Computed values

Q: What does SevenNet-0 (machine-learned potential) give for Pb2Ti2P3F3 in Pmmm ((001)-plane biaxial strain: -4.5%)?
A: The mean atomic volume is 16.6 A^3/atom.

Q: What does GGA-PBE give for AgCu2Sb in P3m1 (uniaxially strained by -0.75% along [11-20])?
A: The mean atomic volume is 17.7 A^3/atom.

Task: estimate the GGA-PBE result for ordered In0.5Ga0.5Sb in P3m1.
Answer: mean atomic volume 33.7 A^3/atom

Task: estimate the rVV10 result for ordered W0.25Mo0.75S2 in P-6m2 ((0001)-plane biaxial strain: -1.6%).
Answer: mean atomic volume 18.1 A^3/atom

Q: What does MACE-MPA-0 (machine-learned potential) give for SiGe in Amm2?
A: The mean atomic volume is 21.7 A^3/atom.

Q: What does r²SCAN give for LuTaO4 in Pmn21?
A: The mean atomic volume is 21.1 A^3/atom.
In the lab, LuTaO4 (P2/c) shows a volume of 11.92 Å³/atom (diffraction).

Task: estimate the GGA-PBEsol result for Ga4AlAs4Sb in Imm2 (uniaxially strained by -2.4% along [001]).
Answer: mean atomic volume 24.2 A^3/atom

Q: What does r²SCAN give for ordered Si0.25Ge1.75Mo in Pm ((001)-plane biaxial strain: +0.5%)?
A: The mean atomic volume is 15.7 A^3/atom.

Q: What does GGA-PBEsol give for HfRhGe in P-62m (-1.5% biaxial strain in the (10-10) plane)?
A: The mean atomic volume is 15.8 A^3/atom.

Q: What does PET-MAD-S 1.6 (machine-learned potential) give for Rh2Al5 in P63/mmc ((10-10)-plane biaxial strain: +1.5%)?
A: The mean atomic volume is 15.4 A^3/atom.

Q: What does PET-OMat-S+D3(BJ) (machine-learned potential) give for MgMnSe2 in Cm ((001)-plane biaxial strain: +0.5%)?
A: The mean atomic volume is 25.3 A^3/atom.

Q: What does GGA-PBEsol give for Pd3As in I-4 ((001)-plane biaxial strain: -1%)?
A: The mean atomic volume is 14.9 A^3/atom.

Task: estimate the MACE-MPA-0 (machine-learned potential) result for Fe2PtNi9 in P4/mmm ((100)-plane biaxial strain: +3%).
Answer: mean atomic volume 11.8 A^3/atom

Q: What does GGA-PBEsol give for hcp Co?
A: The mean atomic volume is 10.4 A^3/atom.
In the lab, Co (P63/mmc) shows a volume of 11.08 Å³/atom (diffraction).

Q: What does PBE+SOC give for ordered CdSe0.5Te0.5 in P-4m2 ((001)-plane biaxial strain: -2.4%)?
A: The mean atomic volume is 32.0 A^3/atom.

Task: estimate the EAM (force field) result for AgNiAl in R3m (remark: doubtful: it relaxed to a cell whose proportions differ from the given one's by over 8%).
Answer: mean atomic volume 15.1 A^3/atom

Task: estimate the SevenNet-0 (machine-learned potential) result for Ru2Co2CuAl3 in P2/m ((001)-plane biaxial strain: +3%).
Answer: mean atomic volume 13.0 A^3/atom

Q: What does GGA-PBEsol give for CdHgZn2S4 in P1 (P1 site ordering, fraction of unlike pairs = 58%)?
A: The mean atomic volume is 22.0 A^3/atom.

Task: estimate the PET-MAD-S 1.6 (machine-learned potential) result for RbBr2Cl in P4/mmm.
Answer: mean atomic volume 43.2 A^3/atom

Task: estimate the SCAN result for AuZnH2 in P4/mmm.
Answer: mean atomic volume 12.6 A^3/atom

Q: What does CHGNet 0.3.0 (machine-learned potential) give for tetragonal NaNbO3 in P4/mbm ((110)-plane biaxial strain: +2%)?
A: The mean atomic volume is 13.0 A^3/atom.
In the lab, unstrained NaNbO3 (Pbcm) shows a volume of 11.88 Å³/atom (diffraction).

Task: estimate the r²SCAN result for Mg3WO6 in R-3.
Answer: mean atomic volume 10.9 A^3/atom

Q: What does r²SCAN give for ordered Hf0.5Zr0.5C in R-3m?
A: The mean atomic volume is 12.8 A^3/atom.

Task: estimate the PET-MAD-S 1.6 (machine-learned potential) result for SnGe2N4 in R3m.
Answer: mean atomic volume 11.0 A^3/atom